tetragonal ZrW2N3 (zirconium tungsten nitride) (No. 139); r²SCAN+D3(BJ)+SOC (remark: doubtful: it includes the strain energy of another functional's geometry); enthalpy of formation -0.53 eV/atom
orthorhombic intermetallic Nb2Co2CuAg (No. 51), [100], [010] shear strain component = +4.5%; WC; net magnetic moment μ 0.20 μ_B/atom
Ga3TeSeS, two-dimensional (2D) nanosheet; r2SCAN; conduction band minimum below the vacuum level 3.70 eV
tetragonal TaO2F (No. 131), pressurized to 6 GPa; revPBE; calculated bandgap energy 2.19 eV [expt.: TaO2F (perovskite-type with empty A site, Pm-3m) at ambient pressure: band gap = 4.1 eV (powder, diffuse reflectance)]
Sc4Ir7Co (C2/m), +1.6% uniaxial strain along [001]; PBEsol; DOS within ~0.4 eV of EF 0.852 states/eV per atom; strain energy 3.727 meV per atom; stress along the uniaxial loading direction (positive for tension) 4.687 GPa
rhombohedral La3ScO6 (lanthanum scandium oxide) (No. 148); PBE; calculated bandgap energy 4.07 eV
SbAsN2, two-dimensional (2D) nanosheet; HSE06@PBE; conduction band minimum below the vacuum level 2.72 eV
hexagonal intermetallic CaHfPt10 (No. 191); PBEsol; calculated density 17.24 g/cm^3; average nearest-neighbor distance 2.700 angstrom; unit cell dimension a 5.224 angstrom; c 8.841 angstrom; first-shell ⟨d⟩ at the Pt site 2.745 angstrom
MoWS4 (molybdenum tungsten sulfide), two-dimensional (2D) nanosheet, both in-plane lattice constants changed by +3%; PBEsol; strain energy 26.23 meV per atom; mean normal membrane stress (tension positive) 4.787 N/m
trigonal In2GaAlN4 (indium gallium aluminum nitride) (No. 156); WC; calculated direct band gap 0.314 eV
trigonal Sc2Ge2Te5 (No. 164); rVV10; cell volume per atom 29.8 Å³/atom
tetragonal CdPbO2 (cadmium lead oxide) (No. 99); rev-vdW-DF2; calculated density 8.301 g/cm^3; average nearest-neighbor distance 2.293 angstrom; unit cell dimension a 4.194 angstrom; c 11.99 angstrom; average nearest-neighbor distance at the 4-coordinate Cd site 2.233 angstrom
TiV2Si2C5 (R3m), on the lattice of TiMo2Si2C5; optB86b-vdW; DOS within ~0.2 eV of EF 0.523 states/eV per atom; spin polarization near the Fermi level 4.89 %; maximum spin magnetic moment on a single atom 0.117 μ_B
rhombohedral NaCuCl2 (sodium copper chloride) (No. 166), with the lattice vectors of NaCuBr2; r2SCAN; average nearest-neighbor distance 2.760 angstrom; average nearest-neighbor distance at the 6-coordinate Cl site 2.820 angstrom
51R-SiC (No. 160); SevenNet-l3i5 (machine-learned potential); enthalpy of formation -0.27 eV/atom [expt.: SiC (3C, F-43m): formation enthalpy = -62.7 kJ/mol (298 K)]
Ga4As3F3 (C2); PBE; average nearest-neighbor distance at the 4-coordinate As site 2.512 angstrom
tetragonal NaLaMn2O6 (sodium lanthanum manganese oxide) (No. 123), without spin polarization; PBEsol; DOS within ~0.2 eV of EF 0.767 states/eV per atom; energy difference ΔE with respect to the ferromagnetically initialised state 532.1 meV per Mn atom
TaAsCl (R3m), at 1 GPa; r²SCAN+rVV10; DOS within ~0.2 eV of EF 0.436 states/eV per atom
hexagonal InS (indium sulfide) (No. 194), input structure: wurtzite (B4); PET-OMat-S (machine-learned potential) (remark: doubtful: it includes the strain energy of another functional's geometry); ΔE relative to P63/mmc 182.5 meV per atom
orthorhombic HfSnO4 (hafnium tin oxide) (No. 65), (010) plane strained biaxially by +1.6%, remaining dimensions unchanged; GW (G0W0 from PBE); calculated direct band gap 3.635 eV
orthorhombic BaPbTi2O6 (barium lead titanium oxide) (No. 25); SevenNet-l3i5 (machine-learned potential); enthalpy of formation -2.70 eV/atom
rhombohedral ZnSiN2 (No. 160); TPSS; calculated direct band gap 0.772 eV
monoclinic Cd3Zn2S3Se2 (No. 8), ε_[001] = +1.5%, uniaxial; optB88-vdW; direction-averaged hole mass mh (harmonic mean) 0.249 m_e
MoS2 (molybdenum sulfide), two-dimensional (2D) nanosheet, +3% uniaxial strain along the shortest lattice vector; PBEsol; conduction band minimum below the vacuum level 4.37 eV